First-principles data

According to r²SCAN, Ta2TiSi6 in C222 has a density of states within about 0.2 eV of the Fermi energy of 0.220 states/eV per atom.

At the GGA-PBE level, intermetallic TaAl in #187 shows a density of states within about 0.2 eV of the Fermi energy of 0.501 states/eV per atom and a mean Fermi velocity ⟨vF⟩ of 5.735 10⁵ m/s.

According to GGA-PBEsol, the lithium niobium sulfide LiNbS3 in #167 (external pressure of 16 GPa) has a density of states within about 0.2 eV of the Fermi energy of 0.108 states/eV per atom.

According to GGA-PBEsol, the iridium platinum silicide IrPt3Si4 in #107 has a density of states within about 0.2 eV of the Fermi energy of 0.160 states/eV per atom.

At the DFT-LDA level, the palladium telluride PdTe2 in #164 shows a density of states within about 0.2 eV of the Fermi energy of 0.477 states/eV per atom and a mean Fermi velocity ⟨vF⟩ of 6.861 10⁵ m/s.

According to PBE+D3, the copper indium oxide CuInO2 in #99 has a density of states within about 0.2 eV of the Fermi energy of 0.301 states/eV per atom.

Experimentally, unstrained FeNi3 (Pm-3m) has an ordered moment of 2.75 μB (for Fe, neutron diffraction). At the GGA-PBE level, L12 FeNi3 in Pm-3m (+1% uniaxial strain along [111]) shows a density of states within about 0.2 eV of the Fermi energy of 0.768 states/eV per atom, a mean Fermi velocity ⟨vF⟩ of 3.129 10⁵ m/s, a spin polarization near the Fermi level of -60.92 %, a maximum local spin moment of 2.905 μ_B, a strain-induced change in total energy of 0.979 meV per atom and an applied uniaxial stress (σ > 0 for tension) of 3.027 GPa.

According to DFT-LDA, costibite (CoSbS) (external pressure of 2.5 GPa) has a density of states within about 0.2 eV of the Fermi energy of 0.173 states/eV per atom.

At the DFT-LDA level, RePtS4 in P2/m shows a density of states within about 0.2 eV of the Fermi energy of 0.516 states/eV per atom.

At the GGA-PBEsol level, intermetallic WNi2Al in #225 (external pressure of 16 GPa) shows a density of states within about 0.2 eV of the Fermi energy of 0.607 states/eV per atom.

At the r²SCAN level, intermetallic MgZn in #187 shows a density of states within about 0.2 eV of the Fermi energy of 0.285 states/eV per atom and a mean Fermi velocity ⟨vF⟩ of 11.68 10⁵ m/s.

At the SCAN level, Ti6GaSb in P-6m2 (at 7.5 GPa) shows a density of states within about 0.2 eV of the Fermi energy of 0.913 states/eV per atom.

At the LAK level, fluorite-type CoSi2 in Fm-3m shows a density of states within about 0.2 eV of the Fermi energy of 0.326 states/eV per atom and a mean Fermi velocity ⟨vF⟩ of 7.755 10⁵ m/s.

At the GGA-PBE level, intermetallic TiRu in #221 (fixed TiFe cell) shows a density of states within about 0.2 eV of the Fermi energy of 0.263 states/eV per atom and a mean Fermi velocity ⟨vF⟩ of 7.618 10⁵ m/s.

According to DFT-LDA, rock-salt TaC (-1.5% [001] uniaxial strain) has a density of states within about 0.2 eV of the Fermi energy of 0.313 states/eV per atom and a mean Fermi velocity ⟨vF⟩ of 9.532 10⁵ m/s.

According to GGA-PBEsol, intermetallic Zr2Fe in #140 ([001]–[110] shear strain: +1.12%) has a density of states within about 0.2 eV of the Fermi energy of 1.007 states/eV per atom, a strain-induced change in total energy of 0.179 meV per atom and a shearing stress of 0.290 GPa.

According to LAK, Ta5NbN3 in Cm (+2% biaxial strain in the (001) plane, other dimensions held) has a density of states within about 0.2 eV of the Fermi energy of 0.333 states/eV per atom.

At the revPBE level, rock-salt TiN (ε_biax = +2.4% in the (001) plane) shows a density of states within about 0.2 eV of the Fermi energy of 0.450 states/eV per atom and a mean Fermi velocity ⟨vF⟩ of 6.707 10⁵ m/s.

At the GGA-PBE level, the rubidium chromium fluoride Rb2CrF6 in #225 (ε_biax = +3% in the (001) plane) (remark: doubtful: the average over energy may be far from the value at the Fermi level itself, and can even change the other way) shows a density of states within about 0.2 eV of the Fermi energy of 0.822 states/eV per atom.

According to optB86b-vdW, intermetallic MgY2NiCu in #65 has a density of states within about 0.2 eV of the Fermi energy of 0.720 states/eV per atom.

At the GGA-PBEsol level, intermetallic PdNi in #187 (ε_biax = +1.5% in the (10-10) plane) shows a density of states within about 0.2 eV of the Fermi energy of 2.036 states/eV per atom, a mean Fermi velocity ⟨vF⟩ of 2.018 10⁵ m/s, a spin polarization near the Fermi level of -82.55 % and a maximum local spin moment of 0.875 μ_B.

At the r2SCAN+D3(BJ) level, BaSrBi2Sb2 in Cm (on the lattice of BaCaBi2Sb2) shows a density of states within about 0.2 eV of the Fermi energy of 0.460 states/eV per atom.

At the r²SCAN level, NaCl-type InSb (ε_biax = +0.5% in the (001) plane) shows a density of states within about 0.2 eV of the Fermi energy of 0.612 states/eV per atom, a mean Fermi velocity ⟨vF⟩ of 9.788 10⁵ m/s, a strain-induced change in total energy of 0.567 meV per atom and a mean in-plane normal stress in the tension-positive convention of 0.602 GPa.

According to rev-vdW-DF2, shandite-type Ni3Sn2S2 in R-3m (+0.5% biaxial strain in the (10-10) plane) has a density of states within about 0.2 eV of the Fermi energy of 0.507 states/eV per atom.

At the GGA-PBE level, intermetallic TiMo3 in #223 shows a density of states within about 0.2 eV of the Fermi energy of 0.915 states/eV per atom.

According to GGA-PBEsol, the molybdenum germanide MoGe in #198 has a density of states within about 0.2 eV of the Fermi energy of 0.730 states/eV per atom.

At the GGA-PBEsol level, intermetallic WMoRu6 in #187 shows a density of states within about 0.2 eV of the Fermi energy of 0.984 states/eV per atom, a Hill-averaged shear modulus GH of 185.1 GPa, a Young's modulus E in the Hill approximation of 468.8 GPa, an elastic stiffness c11 of 565.1 GPa, an elastic stiffness c12 of 224.0 GPa and an elastic stiffness c13 of 198.5 GPa.

At the GGA-PBEsol level, B2NSb in R3m shows a density of states within about 0.2 eV of the Fermi energy of 0.206 states/eV per atom and a mean Fermi velocity ⟨vF⟩ of 4.847 10⁵ m/s.

At the GGA-PBE level, intermetallic Cd3In in #139 (external pressure of 8 GPa) shows a density of states within about 0.2 eV of the Fermi energy of 0.316 states/eV per atom and a mean Fermi velocity ⟨vF⟩ of 14.47 10⁵ m/s.

At the GGA-PBEsol level, intermetallic PtNi3 in #47 (+0.8% [010] uniaxial strain) shows a density of states within about 0.2 eV of the Fermi energy of 1.558 states/eV per atom, a spin polarization near the Fermi level of -71.57 %, a maximum local spin moment of 0.732 μ_B, a strain-induced change in total energy of 0.277 meV per atom and an applied uniaxial stress (σ > 0 for tension) of 1.289 GPa.

At the GGA-PBEsol level, the cadmium cobalt oxide CdCoO2 in #166 (ε_biax = -3.6% in the (11-20) plane) shows a density of states within about 0.2 eV of the Fermi energy of 0.783 states/eV per atom, a mean Fermi velocity ⟨vF⟩ of 0.977 10⁵ m/s, a spin polarization near the Fermi level of -95.94 %, a maximum local spin moment of 2.431 μ_B, a strain-induced change in total energy of 8.230 meV per atom and a mean in-plane normal stress in the tension-positive convention of -4.051 GPa.

At the MS2 level, B2 HfCo in Pm-3m (remark: not the ground state; doubtful) shows a density of states within about 0.2 eV of the Fermi energy of 0.474 states/eV per atom and a maximum local spin moment of 1.265 μ_B.